Simulation summary

## Sc2YAlO6 (space group Cm)
GGA-PBEsol results
density: 4.194 g/cm³
mean distance to the nearest neighbour: 1.979 Å
lattice constant a: 11.51 Å
lattice constant b: 3.163 Å
lattice constant c: 6.831 Å
β of the conventional cell: 105.9 °

## S (sulfur) (space group P3221)
PET-MAD-S 1.6 (machine-learned potential) results
remark: doubtful: it relaxed to a cell whose proportions differ from the given one's by over 8%; without LO-TO splitting
top optical phonon: 466 cm-1
lab value: S (Fddd): highest zone-centre phonon = 476.8 cm⁻¹ (vibrational spectroscopy below 20 K)

## PbPt2O3 (space group Cmmm)
MACE-MPA-0 (machine-learned potential) results
remark: without LO-TO splitting
top optical phonon: 602 cm-1

## VSn2S6, freestanding sheet
MS2 results
remark: doubtful
work function: 6.0 eV

## Ta2O5 (tantalum pentoxide) (space group Pbam)
SevenNet-0 (machine-learned potential) results
energy relative to the I4/mmm structure: -37.93 meV/atom

## LiHgSnSb2 (space group P-4m2)
PET-OMat-S (machine-learned potential) results
energy of formation: -0.1 eV/atom

## GaAlNSb (space group R3m)
GGA-PBEsol results
density: 5.583 g/cm³
mean distance to the nearest neighbour: 2.277 Å
lattice constant a: 3.131 Å
lattice constant c: 48.87 Å
mean distance from the N site to its 4 nearest neighbours: 1.922 Å

## Sc5InN6 (space group C2/m)
GGA-PBEsol results
volume: 11 Å³/atom

## YSc2AlN4 (space group Cm), ordered, space group Cm, 54% unlike pairs
GGA-PBEsol results
volume: 11 Å³/atom

## SnSiS2Se2, freestanding sheet, under an in-plane biaxial strain of +1.5%
GGA-PBEsol results
computed band gap: 0.2 eV

## AgInSb2 (space group C2/m)
PET-OMAD-S (machine-learned potential) results
remark: without LO-TO splitting
top optical phonon: 134 cm-1

## SnGe2Si3N8 (space group C2), -1% (001) biaxial strain
GGA-PBEsol results
lattice constant a: 9.385 Å
lattice constant b: 6.732 Å
lattice constant c: 6.617 Å
density: 5.030 g/cm³
mean distance to the nearest neighbour: 1.765 Å
shortest distance from Sn to its first shell of neighbours: 1.971 Å